Computed values

HSE06 hybrid DFT gives an isolated sheet of VSeTe (remark: doubtful) a CBM depth below vacuum of 5.29 eV.
DFT (PBEsol) predicts that chalcopyrite CdGeAs2 has a lowest ω_opt(Γ) (< 0 if imaginary) of 41.82 1/cm.
HSE06@PBE predicts that trigonal CdHgZn6S8 (P3m1) (+2.25% shear deformation between [11-20] and [1-100]) has a calculated band gap Eg of 1.80 eV.
r2SCAN meta-GGA gives monoclinic LaSc5Al2O12 (Cm) (remark: doubtful) a reciprocal of the direction-averaged inverse hole effective mass of 2.353 m_e.
PBE+D3(BJ) gives trigonal Al4Te2SeS (P3m1) (+1.6% (0001) biaxial strain) (remark: without LO-TO splitting) a highest phonon wavenumber at q = 0 (without LO–TO splitting) of 450 1/cm.
DFT (PBEsol) gives an isolated sheet of Ge2SSe3 (remark: doubtful) a work function Φ of 5.66 eV.
DFT (PBE) predicts that vacancy-ordered double perovskite K2PtBr6 (remark: without LO-TO splitting) has a highest phonon wavenumber at q = 0 (without LO–TO splitting) of 225 1/cm. Measurements on it find a highest zone-centre phonon of 251 cm⁻¹ (cubic, powder, infrared and INS).
optB88-vdW gives trigonal Sn2S3Se (P3m1) ((0001)-plane biaxial strain: +1%, cell clamped out of plane) a reciprocal of the direction-averaged inverse hole effective mass of 0.463 m_e, an elastic strain energy of 2.090 meV per atom and an average in-plane stress (tensile positive) of 1.323 GPa.
DFT-LDA predicts that orthorhombic BaTiO3 (Amm2) (+2% (001) biaxial strain) has a unit-cell parameter a of 4.013 Å, a b of 5.717 Å, a c of 5.561 Å, a mass density of 6.070 g/cm^3, an avg. NN distance rNN of 2.068 Å and a minimum first-shell coordination distance d_min of O of 1.870 Å. Experimentally, BaTiO3 (Amm2) has a = 3.99, b = 5.669, c = 5.682 Å (diffraction, on the paper's own axes). Experimentally, unstrained BaTiO3 (perovskite, P4mm) has a density of 6.02 g/cm³.
DFT (PBE) predicts that ZrRuPtSi2 (I-4m2) has an average DOS within approximately ±0.2 eV of the Fermi level of 0.385 states/eV per atom, a direction-averaged Drude plasma frequency of 4.821 eV, a ħω_p,ab of 4.234 eV, a bare c-axis plasma frequency ωp,c of 5.819 eV, a direction-averaged ρλ of 13.18 10⁻¹⁶ Ω m² and a resistivity–mean free path product in the basal plane of 16.26 10⁻¹⁶ Ω m².
optB88-vdW gives an isolated sheet of CuGaBr4 (both in-plane lattice constants changed by +2%) a calculated band gap Eg of 0.44 eV.
DFT (PBE) predicts that monoclinic AgSbPCl (Pm) (external pressure of 1.5 GPa) has an average volume per atom of 21.8 Å³ per atom.